DFT results

compound & space group & expt. & method & volume per atom [A^3/atom] \\
\hline
InS & R-3m & InS (Pnnm): volume 23.29 Å³/atom (diffraction) & r2SCAN+rVV10 & 23.4 \\